Calculated properties

DFT-r2SCAN run on Al8YZr3 in R3m, No. 160 finished: average Y Bader charge = 1.36 e, average Zr Bader charge = 0.95 e, average Al Bader charge = -0.53 e
DFT-r2SCAN run on C5HfTi5 in C2/m, No. 12 finished: PDOS(E_F) of hafnium 5d orbitals per eV per atom of Hf = 0.14, PDOS(E_F) of titanium 3d orbitals per eV per atom of Ti = 0.58, PDOS(E_F) of carbon 2p orbitals per eV per atom of C = 0.12
DFT-r2SCAN run on Ba3InO9Sn2 in P-3m1, No. 164 finished: plasma frequency = 1.32 eV, r.m.s. Fermi speed = 1.55 ×10⁵ m/s, ρλ = 47.2 ×10⁻¹⁶ Ω m², minimum unscreened plasma frequency = 1.00 eV, maximum plasma frequency = 1.45 eV, best-axis ρλ = 39.5 ×10⁻¹⁶ Ω m²
r2SCAN+U run on CoF5Mg in Immm, No. 71 finished: ΔE_hull = 87 meV per atom, calculated density = 3.37 g cm⁻³
DFT-HSE06 run on H5Li4Tc in I4/m, No. 87 finished: computed energy gap = 2.1 eV
DFT-r2SCAN run on Ba3Pd4P4 in C2/m finished: 400–700 nm absorption cross section per volume of a sphere in water in the small-particle limit = 20 μm²/μm³, 700–1350 nm absorption cross section per volume of a sphere in water in the small-particle limit = 10 μm²/μm³
r2SCAN+rVV10 run on C12H8MnN2O4 in C2/c, No. 15 finished: electric field gradient (EFG) V_zz at nitrogen nuclei = -7.73 ×10²¹ V/m², EFG asymmetry parameter η at the N site = 0.25, N quadrupolar coupling magnitude = 3.82 MHz, highest N NQR frequency = 3.11 MHz, electric field gradient (EFG) V_zz at manganese nuclei = 1.35 ×10²¹ V/m², EFG asymmetry parameter η at the Mn site = 0.47
r2SCAN shifted to the HSE06 gap run on BrH2O2Pu in P2_1/m, No. 11 finished: refractive index along a* (λ = 589 nm) = 1.87, refractive index n along [010] at λ = 589 nm = 1.93, index of refraction for c-polarized light (589 nm) = 1.94
DFT-r2SCAN run on Zr4Co3Si in Pm finished: Zr 4d orbital occupancy per atom = 3.1, normalized first moment of the occupied Zr 4d projected density of states about E_F = -2.07 eV, Co 3d orbital occupancy per atom = 7.9, normalized first moment of the occupied Co 3d projected density of states about E_F = -1.94 eV, Si 3p orbital occupancy per atom = 3.1, normalized first moment of the occupied Si 3p projected density of states about E_F = -3.11 eV
DFT-r2SCAN run on Mn2O7Sr4 in P2_1/c, No. 14 finished: average spin moment per Mn atom including induced moments = 3.9 μB
r2SCAN+rVV10 run on KMnSe3Zr in Cmcm, No. 63 finished: degree of transport spin polarisation = -100 %
r2SCAN+U run on 8H-BaMnO3 in P6_3/mmc, No. 194 finished: average volume per atom = 13 Å^3/atom [lab value: volume = 13.03 Å³/atom (diffraction)]
DFT-r2SCAN run on Rh5SnTi2 in Pbam, No. 55 finished: real relative permittivity (n² − k²) at 633 nm = 17, imaginary part of the dielectric function at 633 nm = 40
DFT-r2SCAN run on Cu2GeO3 in Cc, No. 9 finished: conduction-band effective mass = 0.70 m0
DFT-r2SCAN run on IrZn6Zr2 in P-3m1, No. 164 finished: density of states at the Fermi energy = 0.39 per eV per atom
DFT-HSE06 run on Sr6Te5Se in C2/m finished: computed energy gap = 2.5 eV